DFT results

Q: What does PBE+D3(BJ) give for trigonal Zn2PBr in P3m1?
A: The unit-cell parameter a is 3.975 Å, the unit-cell edge length c is 6.785 Å, the crystal density is 4.322 g/cm3, the average nearest-neighbor distance is 2.362 Å and the average layer spacing d_avg is 6.785 Å.

Task: estimate the DFT (PBE) result for B31 nickel monosilicide.
Answer: unit-cell parameter a 5.197 Å, lattice constant b 3.340 Å, unit-cell edge length c 5.631 Å, crystal density 5.896 g/cm3, average nearest-neighbor distance 2.288 Å and min. internuclear distance 2.288 Å
Experimentally, NiSi (Pnma) has a = 5.173, b = 3.338, c = 5.605 Å (diffraction, on the paper's own axes) and a density of 5.93 g/cm³.

Task: estimate the DFT (LDA) result for a Pb_Nb center in orthorhombic Zr2NbMoN4 (zirconium niobium molybdenum nitride) in Pmm2 (sublattice concentration 1/4).
Answer: unit-cell parameter a 3.032 Å, lattice constant b 5.504 Å, unit-cell edge length c 5.270 Å, average of the 6 shortest interatomic distances from the doping site 2.459 Å and change in cell volume per atom 2.828 %

Q: What does DFT (PBE) give for monoclinic Mg-Zn compound Mg2Zn in C2/c?
A: The unit-cell parameter a is 8.918 Å, the lattice constant b is 5.298 Å, the unit-cell edge length c is 5.955 Å, the crystal density is 3.218 g/cm3, the average nearest-neighbor distance is 2.919 Å and the β (conventional cell) is 123.2 deg.

Task: estimate the DFT (r2SCAN) result for L12 In3Y.
Answer: unit-cell parameter a 4.618 Å, crystal density 7.305 g/cm3, average nearest-neighbor distance 3.266 Å and min. internuclear distance 3.266 Å
As measured, it has a = 4.6 Å (diffraction).

Task: estimate the DFT (PBE) result for a Si_P center in a sheet of Zn2PI (sublattice concentration 1/9).
Answer: unit-cell parameter a 4.089 Å, vertical distance between the top and bottom atoms 4.178 Å, average of the 4 shortest interatomic distances from the doping site 2.388 Å and change in the in-plane area per atom -0.117 %

Q: What does DFT (PBEsol) give for orthorhombic ytterbium dihydride (YbH2) in Pnma?
A: The unit-cell parameter a is 5.625 Å, the lattice constant b is 3.480 Å, the unit-cell edge length c is 6.558 Å, the crystal density is 9.059 g/cm3, the average nearest-neighbor distance is 2.232 Å and the min. internuclear distance is 2.171 Å.
Experimentally, it has a = 5.871, b = 3.561, c = 6.763 Å (diffraction, on the paper's own axes) and a density of 8.09 g/cm³ (orthorhombic).

Task: estimate the DFT (PBEsol) result for Li2LuBiS4 in C2/m.
Answer: unit-cell parameter a 12.46 Å, lattice constant b 3.848 Å, unit-cell edge length c 6.745 Å, crystal density 5.492 g/cm3, average nearest-neighbor distance 2.678 Å and β (conventional cell) 100.2 deg

Task: estimate the DFT (PBE) result for a Cu_Mg center in trigonal CdMgO2 (cadmium magnesium oxide) in P3m1 (sublattice concentration 1/9).
Answer: unit-cell parameter a 3.445 Å, unit-cell edge length c 5.661 Å, average of the 4 shortest interatomic distances from the doping site 2.064 Å and change in cell volume per atom 0.010 %

Task: estimate the DFT (PBE) result for orthorhombic TaNbN2 (tantalum niobium nitride) in Pmc21.
Answer: unit-cell parameter a 3.204 Å, lattice constant b 5.725 Å and unit-cell edge length c 5.679 Å

Q: What does PBE+D3(BJ) give for a Sb_Se center (site 2 of 2) in trigonal In4TeSe2S in P3m1 (sublattice concentration 1/8)?
A: The unit-cell parameter a is 4.117 Å, the unit-cell edge length c is 16.69 Å, the average of the 3 shortest interatomic distances from the doping site is 2.770 Å and the change in cell volume per atom is 1.052 %.

Task: estimate the DFT (PBEsol) result for a Cd_Na center in tetragonal Na-Ga compound NaGa4 in I4/mmm (sublattice concentration 1/5).
Answer: unit-cell parameter a 4.205 Å, unit-cell edge length c 11.26 Å, average of the 16 shortest interatomic distances from the doping site 3.356 Å and change in cell volume per atom -0.015 %

Q: What does rev-vdW-DF2 give for a Ge_Bi center in rhombohedral BiSnSbTe4 in R3m (sublattice concentration 1/4)?
A: The unit-cell parameter a is 4.355 Å, the unit-cell edge length c is 41.67 Å, the average of the 6 shortest interatomic distances from the doping site is 3.067 Å and the change in cell volume per atom is -2.198 %.

Q: What does DFT (r2SCAN) give for cubic Li-In compound LiIn in Pm-3m?
A: The unit-cell parameter a is 3.357 Å.

Q: What does DFT (PBE) give for orthorhombic zirconium (Zr) in Cmcm (at a (10-10) biaxial strain of -1.5%)?
A: The unit-cell parameter a is 3.174 Å, the lattice constant b is 5.688 Å and the unit-cell edge length c is 5.096 Å.

Q: What does DFT (PBEsol) give for a Zn_Cd center (site 2 of 4) in rhombohedral Cd4SSe3 in R3m (sublattice concentration 1/16)?
A: The unit-cell parameter a is 4.236 Å, the unit-cell edge length c is 41.63 Å, the average of the 4 shortest interatomic distances from the doping site is 2.427 Å and the change in cell volume per atom is -1.426 %.

Task: estimate the DFT (PBE) result for In substituting for Al (site 3 of 4) in Al4P3As in R3m (1 in 16).
Answer: unit-cell parameter a 3.952 Å, unit-cell edge length c 38.70 Å, average of the 4 shortest interatomic distances from the doping site 2.536 Å and change in cell volume per atom 1.451 %

Task: estimate the DFT (r2SCAN) result for monoclinic Hf3Zr2N5 (hafnium zirconium nitride) in C2/m.
Answer: unit-cell parameter a 5.562 Å, lattice constant b 3.211 Å and unit-cell edge length c 13.33 Å

Task: estimate the DFT (PBEsol) result for a Ga_Si center (next to 2 Nb, 6 Si and 4 Ta) in orthorhombic NbTaSi2 (niobium tantalum silicide) in Pmm2 (doped with 12.5% gallium).
Answer: unit-cell parameter a 3.270 Å, lattice constant b 3.967 Å, unit-cell edge length c 4.828 Å, average of the 12 shortest interatomic distances from the doping site 2.837 Å and change in cell volume per atom 0.172 %

Task: estimate the DFT (PBE) result for Hf5CN4 in I4/m.
Answer: unit-cell parameter a 7.226 Å, unit-cell edge length c 4.556 Å, crystal density 13.41 g/cm3, average nearest-neighbor distance 2.268 Å and min. internuclear distance 2.261 Å

Task: estimate the DFT (r2SCAN) result for C substituting for N (site 3 of 4) in Ge3N4 in P31c (1 in 16).
Answer: unit-cell parameter a 8.222 Å, unit-cell edge length c 5.968 Å, average of the 3 shortest interatomic distances from the doping site 1.895 Å and change in cell volume per atom 1.109 %

Task: estimate the DFT (PBEsol) result for an O_N center (next to 1 Al and 3 Ga) in trigonal GaAlN2 (gallium aluminum nitride) in P3m1 (1-in-18 doping, with -2% equibiaxial strain parallel to (0001)).
Answer: unit-cell parameter a 3.083 Å, unit-cell edge length c 5.187 Å, average of the 4 shortest interatomic distances from the doping site 1.968 Å and change in cell volume per atom 0.774 %

Task: estimate the DFT (PBE) result for hexagonal Hf-Li-Ga compound HfLiGa in P-6m2.
Answer: unit-cell parameter a 4.402 Å, unit-cell edge length c 3.092 Å, crystal density 8.165 g/cm3, average nearest-neighbor distance 2.686 Å and min. internuclear distance 2.541 Å

Q: What does DFT (PBE) give for a (111) slab of Li-Zn compound LiZn (approximately 14 Å thick)?
A: The unit-cell parameter a is 4.362 Å, the average nearest-neighbor distance is 2.629 Å and the vertical distance between the top and bottom atoms is 13.46 Å.

Q: What does DFT (PBE) give for In2YAlN4 in P3m1 (under +1.5% of biaxial strain in the (0001) plane (on the ordered crystal's own axes))?
A: The unit-cell parameter a is 3.580 Å and the unit-cell edge length c is 11.17 Å.

Task: estimate the PBE+D3(BJ) result for a Sb_Te center (site 1 of 3) in trigonal W2Nb2Se5Te3 in P3m1 (sublattice concentration 1/9).
Answer: unit-cell parameter a 3.428 Å, unit-cell edge length c 25.87 Å, average of the 3 shortest interatomic distances from the doping site 2.774 Å and change in cell volume per atom -0.524 %

Q: What does rVV10 give for a Fe_Mo center in orthorhombic MoWSSe3 in Pmn21 (sublattice concentration 1/4)?
A: The unit-cell parameter a is 3.313 Å, the lattice constant b is 5.760 Å, the unit-cell edge length c is 12.96 Å, the average of the 6 shortest interatomic distances from the doping site is 2.493 Å and the change in cell volume per atom is -0.255 %.

Task: estimate the DFT (PBEsol) result for an Al_Cd center (site 1 of 3) in trigonal Cd3HgSe4 (cadmium mercury selenide) in P3m1 (sublattice concentration 1/12).
Answer: unit-cell parameter a 4.320 Å, unit-cell edge length c 14.05 Å, average of the 4 shortest interatomic distances from the doping site 2.455 Å and change in cell volume per atom -0.271 %

Task: estimate the DFT (r2SCAN) result for tetragonal CuZn2GaS4 (copper zinc gallium sulfide) in I-42m.
Answer: unit-cell parameter a 5.358 Å and unit-cell edge length c 10.63 Å
In the lab, it shows a = 5.363, c = 10.587 Å (299 K, diffraction).

Q: What does DFT (r2SCAN) give for a N_O center (site 4 of 4) in trigonal MgZn3O4 (magnesium zinc oxide) in P3m1 (sublattice concentration 1/16)?
A: The unit-cell parameter a is 3.235 Å, the unit-cell edge length c is 10.44 Å, the average of the 4 shortest interatomic distances from the doping site is 1.968 Å and the change in cell volume per atom is 0.192 %.

Task: estimate the DFT (PBE) result for Fe substituting for W in W2B in I4/mcm (under -2% of biaxial strain in the (001) plane, 1 in 16).
Answer: unit-cell parameter a 5.470 Å, unit-cell edge length c 4.824 Å, average of the 15 shortest interatomic distances from the doping site 2.716 Å and change in cell volume per atom -1.306 %

Q: What does DFT (PBEsol) give for a Zn_Pt center (site 2 of 2) in monoclinic Pt2GeSi in P21/m (doped with 6.25% zinc)?
A: The unit-cell parameter a is 5.617 Å, the lattice constant b is 3.674 Å, the unit-cell edge length c is 6.049 Å, the average of the 10 shortest interatomic distances from the doping site is 2.723 Å and the change in cell volume per atom is 0.300 %.